DFT results

HSEsol run on NaYbS2 (space group R-3m), (11-20) surface, 7.8 Å film (remark: 4f levels left out) finished: electron affinity = 2.3 eV
DFT (PBE) run on CrMoN2 (space group P63/mmc), (10-10) facet, 7.2 Å film (remark: doubtful) finished: work function = 4.7 eV
DFT (PBEsol) run on AgCu2 (space group P-3m1), substitutional Li impurity at the Ag site, 1 in 9 (remark: doubtful) finished: density of states within about 0.4 eV of the Fermi level = 0.301 states/eV per atom
r2SCAN meta-GGA run on zinc-blende boron monophosphide (space group F-43m), (110) facet, 11.2 Å film finished: computed band gap = 0.5 eV [lab value: bulk BP (adamantine, F-43m): band gap 2.0 eV (300 K)]
revPBE run on ordered Sn0.5Si0.5S2 (space group I-4) finished: volume = 28 Å³/atom
PET-OMat-S (machine-learned potential) run on ordered Ga0.5Al0.5P0.5Sb0.5 (space group P3m1), (11-20) facet, 8.2 Å film finished: surface energy = 0.4 J/m2
SevenNet-0+D3(BJ) (machine-learned potential) run on ordered GaTe0.125Se0.875 (space group P3m1), neutral Se vacancy (site 1 of 7), 48-atom cell, from the pure elements finished: formation energy = 2.4 eV
DFT (PBEsol) run on Li4Ag2InBi (space group R3m) finished: formation energy = -0.3 eV/atom
DFT (PBE) run on ordered Cd0.5Zn0.5Te (space group Pmn21), (100) facet, 6.8 Å film finished: ionization potential = 5.5 eV
HSE06 hybrid DFT run on FeSi-type ruthenium monosilicide (space group P213) (remark: doubtful: the step to a band edge, which was taken from another method's bands, may not hold here) finished: computed band gap = 0.7 eV [lab value: band gap 0.26 eV (electrical transport)]
DFT (PBEsol) run on Ag3In2BiO6 (space group C2/m) finished: lattice constant a = 5.876 Å, lattice constant b = 10.18 Å, lattice constant c = 6.594 Å, density = 7.568 g/cm³, mean distance to the nearest neighbour = 2.104 Å, β of the conventional cell = 107.4 °
PET-OMat-S (machine-learned potential) run on ordered Ge0.25Si0.75 (space group Cm), neutral Si vacancy (site 1 of 9), 36-atom cell, Ge-rich finished: formation energy = 3.3 eV
PBE+D3(BJ) run on ordered WS1.5Te0.5 (space group Pmn21), 2D slab, 2 layers (remark: doubtful) finished: electron affinity = 5.0 eV
r²SCAN+SOC run on ordered Si2.5Ge0.5C2 (space group Cm), neutral H in an interstitial position, 30-atom cell, from the pure elements (remark: doubtful: it includes the strain energy of another functional's geometry) finished: formation energy = 0.6 eV
DFT-LDA run on hexagonal YH3O3 (space group P63/m) finished: formation energy = -2.3 eV/atom [lab value: formation enthalpy -339.5 kcal/mol, or -2.103 eV/atom (298 K)]
r²SCAN+rVV10 run on MoReS2Te2 (space group Cm), 2D slab, 1 layer (remark: doubtful) finished: work function = 3.8 eV
HSE06@PBE run on α-HGaO2 (space group Pnma) finished: computed band gap = 5.4 eV [lab value: HGaO2 (Pnma): band gap 4.9 eV (nanostructure, UV-vis absorption)]
rVV10 run on ordered Sc2Se0.5Te2.5 (space group Cm), 2D slab, 2 layers finished: mean distance to the nearest neighbour = 2.824 Å, height between the outermost atoms = 17.62 Å, mean spacing of the layers = 10.14 Å
DFT (PBE) run on Al4TaNb3O16 (space group Immm), neutral Nb-on-Al antisite (site 2 of 2), 24-atom cell finished: computed widest gap near the Fermi level = 1.544 eV, computed gap between filled and empty levels = 0.413 eV
TPSS run on Hg3Al2S6 (space group R3) finished: computed widest gap near the Fermi level = 1.303 eV, computed gap between filled and empty levels = 1.303 eV
DFT (PBE) run on Ag4WO4 (space group I4/mmm) (remark: doubtful: it includes the strain energy of another functional's geometry) finished: formation energy = -0.7 eV/atom
PET-OMat-S (machine-learned potential) run on ZnAl6 (space group R-3m), substitutional Si impurity at the Al site (site 1 of 3), 1 in 24 finished: substitution energy = 0.5 eV
DFT-LDA run on Cu3Ti-type Cu3Sn, (100) facet, 6.4 Å film finished: work function = 4.9 eV
MACE-MPA-0+D3(BJ) (machine-learned potential) run on GeHf3O8 (space group C2), neutral O vacancy (site 4 of 4), 24-atom cell, from the pure elements finished: formation energy = 4.8 eV
r2SCAN meta-GGA run on defect chalcopyrite cadmium indium selenide (space group I-4) finished: shear modulus (Hill average) = 15.56 GPa, Young's modulus (Hill average) = 39.78 GPa, elastic constant C11 = 40.68 GPa, elastic constant C12 = 22.84 GPa, elastic constant C13 = 24.84 GPa, elastic constant C33 = 43.78 GPa
DFT (PBE) run on ordered Hf0.5Zr0.5C (space group R-3m), (11-20) facet, 9.8 Å film (remark: doubtful: it includes the strain energy of another functional's geometry) finished: surface energy = 3.5 J/m2
DFT (PBE) run on AgIn (space group P-6m2), (11-20) facet, 6.5 Å film finished: density of states within about 0.2 eV of the Fermi level = 0.407 states/eV per atom
DFT-LDA run on Ti3Co3SiGe2 (space group P-6) finished: formation energy = -0.8 eV/atom
r2SCAN meta-GGA run on rhombohedral bismuth iron oxide, substitutional Co impurity at the Fe site, 1 in 6 finished: lattice constant a = 5.567 Å, lattice constant c = 13.83 Å, mean distance from the doped site to its 6 nearest neighbours = 2.030 Å, change in volume per atom = -0.659 %
DFT-LDA run on fcc cobalt metal, (111) facet, 18.3 Å film finished: density of states within about 0.2 eV of the Fermi level = 1.152 states/eV per atom, spin polarisation near the Fermi level = -70.62 %, largest spin moment on one atom = 1.724 μB
MACE-MPA-0 (machine-learned potential) run on HfTaSi2 (space group R-3m), (11-20) facet, 3.7 Å film finished: surface energy = 1.6 J/m2
LAK run on ordered TaW0.5Mo0.5Al6 (space group Pmmm), neutral Al vacancy (site 6 of 6), 32-atom cell (remark: doubtful) finished: density of states within about 0.4 eV of the Fermi level = 0.167 states/eV per atom